Computed values

We ran PBEsol on orthorhombic CuInS4Sb (space group Imma) and found that its volume is 20.8 Å³ per atom.
We ran PET-OMat-S (machine-learned potential) on MnFe3Ni6 (space group P21/m) and found that its volume is 11.3 Å³ per atom.
We ran BEEF-vdW on trigonal AlAs3Ga5N3 (space group P31m) and found that its volume is 17.4 Å³ per atom.
When tetragonal CoCuPt (space group P4mm) is calculated with SevenNet-0 (machine-learned potential), the volume is 12.9 Å³ per atom.
When cubic In3Ni2Sn (space group Pn-3m) is calculated with r²SCAN, the volume is 19.6 Å³ per atom.
When tetragonal N3NbTiZr (space group I4mm) is calculated with PBEsol, the volume is 10.6 Å³ per atom.
When tetragonal AuCu (space group I41/amd) is calculated with PBEsol, the volume is 14.3 Å³ per atom. Experimentally, AuCu (P4/mmm) has a volume of 14.39 Å³/atom (diffraction).
We ran SevenNet-l3i5 (machine-learned potential) on trigonal Co2Ir2Ru (space group P-3m1) and found that its volume is 13.1 Å³ per atom.